Simulation summary

DFT (r2SCAN) predicts that the (110) cubic TaPtCuZn surface in F-43m (4.3 Å thin film) has a density of states within about 0.2 eV of the Fermi level of 0.756 states/eV per atom.
CAM-B3LYP gives Au substituting for Ag (Au_Ag) (site 2 of 2) in rhombohedral NaScAg2Cl6 in R3 (site fraction 1/8) a computed widest gap near the Fermi level of 7.255 eV and a computed gap between filled and empty levels of 7.255 eV.
PBEsol+D3(BJ) gives the (010) monoclinic In3Al2P3Sb2 surface in Cm (8.4 Å thin film) a computed smallest direct gap of 1.281 eV.
HSE12 predicts that LuBiO3 in Pnma has a computed widest gap near the Fermi level of 4.354 eV and a computed gap between filled and empty levels of 4.354 eV.
SOGGA predicts that Ga substituting for Hg (Ga_Hg) (site 1 of 3) in monoclinic BeHg5Te6 in Cm (site fraction 1/15) has a computed gap between filled and empty levels of 0.000 eV.
DFT (LDA) gives an atomically thin sheet of monoclinic Hf3TiS4Se4 in Cm (number of layers: 1) an ionization potential of 5.80 eV.
DFT (PBEsol) gives the (110) surface of B2 ScIr in Pm-3m (6.8 Å film) a surface energy of 2.03 J/m².
DFT (PBEsol) gives monoclinic Cd4HgS4Se in Cm a hole mass (harmonic mean over directions) of 0.181 m_e, a shear modulus (Hill average) of 16.83 GPa, a Young's modulus (Hill average) of 46.12 GPa, a Poisson's ratio (Hill average) of 0.370 and a longitudinal speed of sound in a polycrystal of 3.820 km/s.
HISS gives trigonal SnGeSi6 in P3m1 a computed widest gap near the Fermi level of 0.632 eV and a computed gap between filled and empty levels of 0.632 eV.
DFT (PBEsol) gives the (11-20) trigonal WTi2SiC4 surface in P3m1 (6.5 Å thin film) an ionization potential of 4.04 eV.
DFT (LDA) predicts that Ru substituting for Ir (Ru_Ir) (site 1 of 2) in trigonal SrIr2P2 in P32 (site fraction 1/18) (remark: doubtful: it includes the strain energy of another functional's geometry) has a substitution energy of 0.32 eV.
DFT (PBEsol) gives the (11-20) surface of Rh3Co4 in R3m (6.5 Å film) a work function of 4.56 eV.
hybrid DFT (HSE06) gives the (010) orthorhombic MgZn2S2Te surface in Imm2 (10.2 Å thin film) an ionization potential of 5.57 eV.
DFT (PBEsol) predicts that a neutral Zn vacancy defect (Vac_Zn) (12-fold site) in hexagonal LaPt4Zn6 in P-6m2 (33-site supercell, all Δμ = 0 relative to the elemental phases) (remark: doubtful) has a defect formation energy of 1.73 eV.
r2SCAN+SOC gives Si substituting for Sn (Si_Sn) in tetragonal SnGe9 in I-4m2 (site fraction 1/5) (remark: doubtful: it includes the strain energy of another functional's geometry) a substitution energy of -0.22 eV.
PET-MAD-S 1.6 (machine-learned potential) gives tetragonal BaGa4 in I4/mmm a volume of 22.3 Å³ per atom. As measured, it has a volume of 22.48 Å³/atom (diffraction).
BEEF-vdW gives the (0001) rhombohedral CoCu6 surface in R-3m (14.4 Å thin film) (remark: doubtful: it includes the strain energy of another functional's geometry) a surface energy of 1.23 J/m².
hybrid DFT (HSE06) predicts that Ruddlesden-Popper K3Zn2F7 has a computed widest gap near the Fermi level of 6.540 eV and a computed gap between filled and empty levels of 6.540 eV.
TASK predicts that the (001) orthorhombic PbCl2 surface (10.0 Å thin film) has a computed smallest direct gap of 4.364 eV. In the lab, bulk PbCl2 (orthorhombic, Pnma) shows a band gap of 4.86 eV (5 K, from n=1 and n=2 excitons, assumed hydrogenic, exciton series).
PBEsol+D3(BJ) predicts that neutral H at an interstitial site (H_i) in orthorhombic Cs2LiPO4 in Cmc21 (32-site supercell, all Δμ = 0 relative to the elemental phases) (remark: doubtful: it includes the strain energy of another functional's geometry) has a defect formation energy of 2.95 eV.
HSE06+D3 predicts that an atomically thin sheet of rhombohedral ZnTe in R-3m (number of layers: 1) has a mean electron mass of 0.11 electron masses.
DFT (r2SCAN) gives tetragonal La2Pt4GaAl3 in P-4m2 a density of states within about 0.4 eV of the Fermi level of 0.652 states/eV per atom.
GFN1-xTB (tight binding) predicts that monoclinic In3Ga5P4As4 in Cm has a volume of 23.9 Å³ per atom.
DFT (r2SCAN) predicts that orthorhombic Ti6Cu4In5Pb in Amm2 has a volume of 17.4 Å³ per atom.